Simulation summary

Mg2 Se5 Te1 Zn4 [P3, No. 143] | HSE06 | volume 25.2 Å³ per atom
Ba2 N1 P1 Sr1 [P4/mmm, No. 123] | HISS+SOC | volume 29.1 Å³ per atom
trilithium tantalate [C2/m, No. 12] | r²SCAN | volume 9.3 Å³ per atom; vs experimental value: Li3TaO4 (C2/c): volume 9.39 Å³/atom (diffraction)
As1 Cd2 I1 [I4̄2d, No. 122] | HSE06 | volume 34.4 Å³ per atom
silicon monotelluride [Cmc2₁, No. 36], (010)-plane biaxial strain: -1% | r2SCAN+D4 | volume 28.6 Å³ per atom
2H-tin(IV) sulfide [P3̄m1, No. 164], uniaxial [11̄00] strain of -1% | r2SCAN+rVV10 | volume 22.9 Å³ per atom
Au1 Ba1 In3 [I4mm, No. 107] | LDA | volume 26.1 Å³ per atom
hexagonal cadmium(II) selenide, at 8 gigapascals | Stillinger-Weber (force field) | volume 24.4 Å³ per atom; vs experimental value: CdSe (P63mc) at ambient pressure: volume 28.05 Å³/atom (diffraction)
Cu1 Rh2 Si1 [Immm, No. 71] | optPBE-vdW | volume 13.0 Å³ per atom
Ta5Au [P2/m] | HSE06 | volume 17.8 Å³ per atom
Ca2 In1 Ni2 [Immm, No. 71] | r²SCAN | volume 20.8 Å³ per atom
Cu1 La1 Se1 Te1 [R3̄m, No. 166] | GGA-PBEsol | volume 26.1 Å³ per atom